Computed values

Ru2YLaSi2 (space group P4mm) by PET-OMat-S (machine-learned potential) -> elastic modulus C44 26.27 GPa, Poisson's ratio from the Hill-averaged bulk and shear moduli 0.257, vL (polycrystal) 4.438 km s⁻¹, transverse sound velocity vt of the polycrystalline aggregate 2.538 km s⁻¹, Debye temperature from elastic constants 306.3 K
Ga2Mg (space group P-62m) by OFR2 -> calculated band-gap energy 0.0 eV
Al2Mo3Ta3C4 (space group P3m1) by PET-MAD-S 1.6 (machine-learned potential) -> lowest q = 0 optical phonon frequency ν_opt (minus sign if imaginary) 51.13 cm-1
Co2Pt5Ni (space group I4/mmm) by LDA (VWN) -> density of electronic states g(E) within roughly 0.4 eV on either side of the Fermi level 1.401 states/eV per atom, electron spin polarization in an energy window around EF -51.33 %, highest spin moment of any atom 1.875 μ_B
ordered Na0.5K0.5F (space group R-3m) by LDA -> average volume per atom 14 Å³/atom
Mo2WO8 (space group P-3m1), ε_biax = -3% in the (0001) plane by HSE06 -> calculated band-gap energy 0.0 eV
Ca6PtAg (space group Amm2) by HSE06 -> lowest q = 0 optical phonon frequency ν_opt (minus sign if imaginary) 53.43 cm-1
C15 NbCr2 (space group Fd-3m), +1.6% uniaxial strain along [001], other dimensions held by GGA-PBEsol (remark: without LO-TO splitting) -> maximum zone-center phonon frequency (no LO-TO splitting) 403 cm-1
Fe2Mn (space group Cmcm), ε_biax = -1.2% in the (100) plane by GGA-PBEsol -> density of electronic states g(E) within roughly 0.2 eV on either side of the Fermi level 1.118 states/eV per atom, energy difference ΔE with respect to the unstrained lattice 5.744 meV per atom, avg. in-plane stress (+ = tension) -8.074 GPa
Hg2Cu4SiGeS8 (space group Pm) by GGA-PBEsol -> ΔEf -0.4 eV/atom
Mg3ZrTi2Pd6 (space group Immm) by EAM (force field) -> Hill shear modulus 32.44 GPa, Young's modulus (Voigt–Reuss–Hill average) 90.55 GPa, ω_max(Γ) of the simulation cell 325.6 cm-1, energy of mixing ΔE_mix (reference states: MgZrPd2 and MgTiPd2, both in space group Fm-3m) -9.767 meV per atom, Poisson's ratio from the Hill-averaged bulk and shear moduli 0.396, vL (polycrystal) 5.149 km s⁻¹
Ca4ZnCdAs4 (space group Cm) by LDA -> ΔEf -1.0 eV/atom
w-boron nitride (space group P6_3mc), ε_biax = -1% in the (11-20) plane by r²SCAN -> average volume per atom 6 Å³/atom; vs measured: unstrained BN (F-43m): volume = 5.91 Å³/atom (diffraction)
distrontium cuprate (Sr2CuO3) (space group Immm), ε_biax = +2% in the (010) plane by PET-OMAD-S (machine-learned potential) -> average volume per atom 15 Å³/atom; vs measured: unstrained Sr2CuO3 (Immm): volume = 14.54 Å³/atom (diffraction)
CdInLa2 (space group P4/mmm) by r²SCAN -> average volume per atom 31 Å³/atom
Cd5Se3Te2 (space group R3m), -0.75% uniaxial strain along [0001] by HSE06 -> average transverse strain 0.219 %